At the r²SCAN+U level, monoclinic MnBO3 (space group C2/c) shows a ρ of 4.13 g/cm3 and an E_compound − E_competing phases of -2 meV/atom. According to HSE06 with independent particles, orthorhombic Ca2SnSe4 (space group Cmmm) (wavelength: 589) has an ε_∞ (HSE06-IPA) of 6.00. According to r²SCAN, a rhombohedral AgAsO3(2-1-13) slab (space group R-3) has a surface energy per unit area of 0.6 J m⁻². At the r²SCAN level, monoclinic Cu2ZnSiTeSe3 (space group Cm) shows a cell volume per atom of 22 A^3/atom. At the r²SCAN, harmonic level, rhombohedral Li3LaS3 (space group R-3) shows a r2SCAN frequency of the lowest optical mode at Γ (negative values denote imaginary frequencies) of 91 cm⁻¹, a r2SCAN maximum zone-center phonon frequency without the nonanalytic correction of 404 cm⁻¹, a minimum r2SCAN phonon frequency at cell-doubling zone-boundary points (negative if imaginary) of 58 cm⁻¹, a r²SCAN minimum phonon frequency (negative if imaginary, otherwise set to 0) of 0 cm⁻¹, a highest frequency in the r²SCAN phonon dispersion of 450 cm⁻¹ and a mode-averaged phonon frequency ω_avg from the r2SCAN meta-GGA of 238 cm⁻¹. At the r²SCAN level, orthorhombic CdP2 shows a formation energy per atom of -0.2 eV per atom. At the r²SCAN level, AgMo6Se8 Chevrel phase shows a formation energy per atom of -0.6 eV per atom. According to r²SCAN, NaBaAlH6 (space group Pnma) has an average energy required to remove all H2 of 1.05 eV per molecule and a theoretical gravimetric H2 release capacity of 3.13 %. At the r²SCAN level, Ag2BeSiS4 (space group Pc) shows a calculated VBM–CBM gap of 2.9 eV. According to HSE06 fit to orders, cubic HgCr2O4 (space group Fd-3m) (transition: Curie) has a Curie–Weiss temperature Θ_CW from a spin-model fit to HSE06 energies of magnetic orders of 18 K. When it is measured, the Curie-Weiss temperature is -32 K (on a polycrystal). According to r²SCAN+rVV10, tetragonal LiHg2GaS4 (space group I-42m) has a calculated VBM–CBM gap of 1.4 eV. According to r²SCAN, cubic Ag4(SO4)Te (space group P2_13) has a magnetic moment of 0.0 μB/atom. According to r²SCAN+rVV10, rhombohedral RaSrNBr (space group R-3m) has a bulk modulus B of 45 GPa. At the r²SCAN level, orthorhombic SrP2 (space group Pna2_1) shows a ρ of 3.06 g/cm3, an E_compound − E_competing phases of 96 meV/atom and a cohesive energy (E_coh) of 3.71 eV per atom. According to r²SCAN, tetragonal TbPtCdIn4 (space group P4/mmm) has a formation energy per atom of -0.6 eV per atom. According to r²SCAN+DMFT at 600 K with a fixed double counting, orthorhombic Mn3Ir5 (space group Cmmm) has a magnetic-ion PDOS normalized to the total DOS at the poorer DMFT gap edge (0 when the gap is absent or determined by a wide band) of 0.00 % and an average long-lived magnetic moment of the Mn atoms from DMFT of 2.25 μB.